DFT (PBEsol) run on Cu3Mo2O9 in P-1 (remark: doubtful: the cells may be in different spin or electronic states, so their differences needn't come from the stated change) finished: D(E) averaged from about 0.4 eV below to about 0.4 eV above E_F = 0.226 states/eV per atom, spin polarisation near the Fermi level = -10.40 %, largest local spin magnetic moment μ_spin = 0.502 μB [expt.: Cu3Mo2O9 (monoclinic P2_1/m, P21/m): ordered moment 0.5 μB (for Cu, 1.6 K, neutron powder diffraction)]
DFT (PBEsol) run on Nb2C (niobium subcarbide), (010) surface slab, roughly 8 Å in thickness, outermost Nb sites occupied by Zr finished: work function φ = 3.05 eV
DFT (r2SCAN) run on Sc4Pb5Ge3 in Cm finished: incompressibility = 65 GPa
HISS+SOC run on Cs2HgClBr3 in Immm, (100) surface, 8.2 Å film finished: calculated band gap E_g = 2.58 eV
hybrid DFT (HSE06) run on GeCu2O4 in C2/c, substitutional sulfur on the oxygen site, 1 of 16 replaced finished: calculated largest energy gap near the Fermi level = 2.427 eV, calculated E_LUMO − E_HOMO = 2.427 eV, total magnetic moment per cell = 0.000 μB, largest local spin magnetic moment μ_spin = 0.762 μB
DFT (r2SCAN) run on Al2AsSb in Pm, In substituting for Al (site 1 of 6), 1 in 12 finished: a = 7.307 angstrom, b-axis lattice constant = 4.214 angstrom, lattice constant c = 10.33 angstrom, average distance from the dopant site to its 4 nearest neighbors = 2.687 angstrom, lattice volume change on a per-atom basis = 1.591 %
DFT (r2SCAN) run on Y3Cu4Zn2(110) surface in C2/m, 11.6 Å thick film finished: D(E) averaged from about 0.2 eV below to about 0.2 eV above E_F = 0.702 states/eV per atom
DD-RSH-CAM run on SrGaF5 in C2/c, substitutional sulfur on the fluorine site (site 3 of 3), 1 of 20 replaced (remark: doubtful) finished: calculated largest energy gap near the Fermi level = 5.983 eV
DFT-LDA run on MgSe (magnesium selenide) in R3m finished: calculated largest energy gap near the Fermi level = 2.264 eV, calculated E_LUMO − E_HOMO = 2.264 eV [expt.: MgSe (zinc blende, F-43m): band gap 4.05 eV (300 K)]
optB88-vdW run on Zr4Al(001) surface in I4/m, 8.5 Å thick film finished: D(E) averaged from about 0.2 eV below to about 0.2 eV above E_F = 1.256 states/eV per atom
DFT (r2SCAN) run on ZrRhAs in P-62m finished: formation energy from the elements = -1.11 eV atom⁻¹
DFT-LDA run on Cs2ScCoBr6 in P-3m1, (10-10) surface, 13.1 Å film finished: largest local spin magnetic moment μ_spin = 1.965 μB
vdW-DF-cx run on BaLa3(110) surface in P4/mmm, 13.1 Å thick film finished: D(E) averaged from about 0.2 eV below to about 0.2 eV above E_F = 1.654 states/eV per atom
TPSS run on Zn3S2Se(11-20) surface in P3m1, 5.8 Å thick film finished: ionisation energy = 5.90 eV
PET-OMAD-S (machine-learned potential) run on Ru3Pd3Al5Ga in Cmm2 finished: transverse sound velocity v_t of the polycrystalline aggregate = 3.230 km/s, θ_D from the mean sound velocity = 450.0 K
EAM (force field) run on MgZrPdAg(110) surface in F-43m, 18.6 Å thick film finished: surface energy σ = 1.24 J m-2